{"compound": "CaCuAl4Ge2", "space_group": "R-3m", "method": "DFT (r2SCAN)", "mean atomic volume [Å³ per atom]": 19.2}
{"compound": "Co2Al3", "space_group": "I4/mmm", "system": "at 3 GPa", "method": "DFT-LDA", "mean atomic volume [Å³ per atom]": 11.5}
{"compound": "PdSe2", "space_group": "P21/c", "system": "-2% biaxial strain in the (010) plane", "method": "optB88-vdW", "mean atomic volume [Å³ per atom]": 21.7, "measured": "unstrained PdSe2 (Pbca): volume 21.20 Å³/atom (diffraction)"}
{"compound": "α-NiMoO4", "space_group": "C2/m", "system": "+0.8% biaxial strain in the (100) plane", "method": "DFT (PBEsol)", "mean atomic volume [Å³ per atom]": 12.0}
{"compound": "Ag2CuIn2", "space_group": "I4/mmm", "method": "SevenNet-0 (machine-learned potential)", "mean atomic volume [Å³ per atom]": 19.6}
{"compound": "TiNi6Si", "space_group": "P4/mmm", "method": "DFT (r2SCAN)", "mean atomic volume [Å³ per atom]": 10.9}
{"compound": "Ge4SiC", "space_group": "P3m1", "system": "-1% biaxial strain in the (0001) plane", "method": "SG4", "mean atomic volume [Å³ per atom]": 17.9}
{"compound": "Au2N4TeSe", "space_group": "P-1", "system": "P-1 order with 100% unlike pairs", "method": "r²SCAN+D3(BJ)", "mean atomic volume [Å³ per atom]": 24.3}
{"compound": "Ba2Sc2O5", "space_group": "Pbam", "system": "at 2 GPa", "method": "PET-OMat-S (machine-learned potential)", "mean atomic volume [Å³ per atom]": 15.8}
{"compound": "TaSn2", "space_group": "Fddd", "method": "DFT-LDA", "mean atomic volume [Å³ per atom]": 21.6, "measured": "volume 22.04 Å³/atom (diffraction)"}
{"compound": "Hg2Mg5S4Se3", "space_group": "R3m", "method": "hybrid DFT (HSE06)", "mean atomic volume [Å³ per atom]": 25.1}
{"compound": "Sr4Te3", "space_group": "R-3m", "system": "-2.4% uniaxial strain along [1-100]", "method": "GAM", "mean atomic volume [Å³ per atom]": 42.8}